First-principles data

Crystal	Symmetry	System	Theory	Remark	Result	lab value
Sn2CO6	C222	-	mBJ	-	theoretical band-gap energy 3.40 eV	-
hexagonal MoZr5N6	P-6m2	-	PET-OMAD-S (machine-learned potential)	-	B0 245 GPa	-
ZrNb3Si4	Pm	-	optB86b-vdW	-	DOS near EF (about ±0.2 eV) 0.564 states/eV per atom	-
hexagonal Hf5Si3	P6_3/mcm	-	PBEsol	-	mean atomic volume 18.1 Å3/atom	-
GaAlSb2	P-4m2	-	GLLB-SC	-	theoretical Eg^dir 0.946 eV	-
monoclinic LaYLu2O6	Pm	-	r2SCAN	-	CBM effective mass 0.65 m_0	-
chalcopyrite magnesium silicon diphosphide	-	-	PET-OMat-S (machine-learned potential)	-	mean atomic volume 21.2 Å3/atom	volume = 20.65 Å³/atom (diffraction)
monoclinic SnGe2Si2	Cm	-	r2SCAN	doubtful	CBM effective mass 0.16 m_0	-
NaCrSe2	R-3m	+1% biaxial strain in the (0001) plane	MACE-MPA-0 (machine-learned potential)	-	energy difference ΔE with respect to the unstrained lattice 1.492 meV/atom; mean in-plane stress (negative in compression) 1.100 GPa	-
trigonal Hf2Nb	P-3m1	under 2 GPa	PBE	-	mean atomic volume 20.9 Å3/atom	-
LuScO2I2	P4mm	-	LDA	doubtful: it includes the strain energy of another functional's geometry	ΔHf -2.98 eV per atom	-
scheelite strontium tungsten oxide	-	-4.5% (001) biaxial strain	r2SCAN	-	out-of-plane strain ε⊥ for the (001) orientation 4.263 %	-
monoclinic CaBAs	C2/m	-3.6% (001) biaxial strain	PBEsol	-	mean atomic volume 19.9 Å3/atom	-
orthorhombic La3Sc	Imm2	-	LDA	-	avg. Fermi velocity vF 1.904 10⁵ m/s	-
CdI2-type tin(IV) selenide	-	-	PBE+D3(BJ)	-	a 3.835 Å; c-axis length 5.998 Å; calculated density 6.013 g cm⁻³; mean distance to the closest neighbouring atom 2.727 Å; min. Se–1NN distance 2.727 Å; maximum first-shell Se–neighbour separation r_max 2.727 Å	a = 3.81, c = 6.14 Å (single crystal), density = 6.01 g/cm³ (trigonal)
B3 beryllium selenide	-	-	PET-OMat-S (machine-learned potential)	-	mean atomic volume 17.4 Å3/atom	-
tetragonal Sn5MgO6	P4mm	(001) biaxial strain, ε∥ = +2.25%, ε⊥ = 0	r²SCAN+D3(BJ)	-	CBM effective mass 0.40 m_0	-
orthorhombic Ag5Bi3Sb4	Pmm2	-	r2SCAN	doubtful: it includes the strain energy of another functional's geometry	ΔHf 0.18 eV per atom	-
cubic Cu4Zn4AsP3	P-43m	-1.5% (001) biaxial strain	LDA	doubtful	energy difference ΔE with respect to the unstrained lattice 1.675 meV/atom	-
La2YTaO7	Cmmm	at 7.5 GPa	HSE06@PBE	-	theoretical band-gap energy 4.66 eV	-
LaFePtSi2	I-4m2	-	PBE	-	DOS near EF (about ±0.2 eV) 0.558 states/eV per atom	-
tetragonal Ta2O5 (tantalum(V) oxide)	I4/mmm	-	mBJ	-	theoretical Eg^dir 3.215 eV	Ta2O5 (Amm2): band gap = 4.0 eV (powder, diffuse reflectance)
CdZn5S5Se	P3m1	+2% biaxial strain in the (11-20) plane	HSE06@PBE	-	theoretical band-gap energy 1.94 eV	-
cubic AlGa3Sb4	P-43m	uniaxial strain ε = -2.4% along [111]	PBE	-	energy difference ΔE with respect to the unstrained lattice 4.754 meV/atom; uniaxial stress (tension positive) -2.084 GPa	-